LDA run on YSi2 in P6/mmm finished: average volume per atom = 18 Å3/atom; vs lab value: volume 17.71 Å³/atom (diffraction)